DFT results

BaCaO6Zr2 [P4/mmm] | GW (G0W0 from PBEsol) | calculated electronic band gap: 4.83 eV
Ba2O6SnZr [P4/mmm] | HSE06@PBE | calculated electronic band gap: 5.39 eV [lab value: BaZr0.5Sn0.5O3 (alloy, Pm-3m): band gap 4.2 eV (UV-vis diffuse reflectance at room temperature)]
O6STe [R-3] | LDA | V/N: 9.2 Å^3/atom
Ge6PbSi5 [Cm] | vdW-DF-cx | E_f: 0.12 eV/atom
CGe2O2 [I-4m2], +1% biaxial strain in the (001) plane | PBE+D3(BJ) | strain along the (001) plane normal: -1.586 %
C3Si2Ti [P3m1], -4.5% biaxial strain in the (0001) plane | GLLB-SC | conduction-band effective mass: 0.77 mₑ
MnSb2V [P-3m1] | PET-OMat-S (machine-learned potential) | single-crystal elastic constant C44: 73.21 GPa | ν_VRH: 0.286 | polycrystalline longitudinal sound velocity: 3.959 km/s | vt (polycrystal): 2.166 km/s | elastic-constant Debye temperature TD: 262.6 K
O6Pb2TiZr [Pmm2] | PBE (remark: doubtful) | conduction-band effective mass: 1.04 mₑ